Simulation summary

LaNi$_{4}$Zn$_{2}$ in I4/mmm by PET-OMat-S (machine-learned potential) → formation energy per atom -0.26 eV per atom
AlGaNP in R3m, +0.5% biaxial strain in the (0001) plane by r2SCAN+rVV10 → calculated bandgap 0.00 eV
Cd$_{2}$MgO$_{7}$Zn$_{4}$ in Cm, +1% biaxial strain in the (001) plane, other dimensions held by hybrid DFT (HSE06) → wavenumber of the lowest-lying optical phonon at the Brillouin zone centre (negative if imaginary) 50.63 cm-1
CInPt$_{3}$ in Pm-3m by hybrid DFT (HSE06) → electronic DOS in a window of about ±0.2 eV centered on the Fermi energy 0.342 states/eV per atom
CoMoNb$_{2}$ in P4/mmm, +3.6% uniaxial strain along [001], other dimensions held by DFT (LDA) → electronic DOS in a window of about ±0.2 eV centered on the Fermi energy 1.053 states/eV per atom, mean Fermi velocity ⟨v$_{F}$⟩ 2.820 10⁵ m/s, largest local spin magnetic moment μ$_{spin}$ 0.000 μ_B
Ag$_{2}$BaSSeSiTe$_{2}$ in Cm by r2SCAN+D3(BJ) (remark: doubtful: it includes the strain energy of another functional's geometry) → formation energy per atom -0.79 eV per atom
ilmenite-type CaO$_{3}$Sn, +1% biaxial strain in the (0001) plane by DFT (r2SCAN) → a 5.557 angstrom, c-axis length 15.17 angstrom, calculated density 5.078 g cm⁻³, average nearest-neighbor distance 2.112 angstrom, minimum distance from O to its nearest neighbors 2.065 angstrom, longest O–neighbour distance in the first coordination sphere 2.463 angstrom; vs observed: unstrained CaO3Sn (R-3): a = 5.487, c = 15.287 Å (diffraction); unstrained CaO3Sn (perovskite type, Pnma): density 5.572 g/cm³ (X-ray cell volume)
WRu2Cu in Pmmm by DFT-PBEsol → formation energy per atom 0.10 eV per atom
CFe$_{3}$Pd in Pm-3m by rSCAN → electronic DOS in a window of about ±0.2 eV centered on the Fermi energy 0.667 states/eV per atom, spin polarization around the Fermi energy -66.74 %, largest local spin magnetic moment μ$_{spin}$ 2.856 μ_B
PbSeTe$_{3}$Zn$_{3}$ in Pmm2, on the lattice of PbCd3SeTe3 by DFT (LDA) → calculated bandgap 0.67 eV
AgAu$_{3}$ in P-6m2 by r2SCAN+rVV10 → electronic DOS in a window of about ±0.2 eV centered on the Fermi energy 0.274 states/eV per atom, mean Fermi velocity ⟨v$_{F}$⟩ 13.27 10⁵ m/s
Mo$_{4}$Nb in P-1 by DFT (r2SCAN) → electronic DOS in a window of about ±0.4 eV centered on the Fermi energy 0.495 states/eV per atom, maximum zone-centre vibrational frequency of the computational cell 269.6 cm-1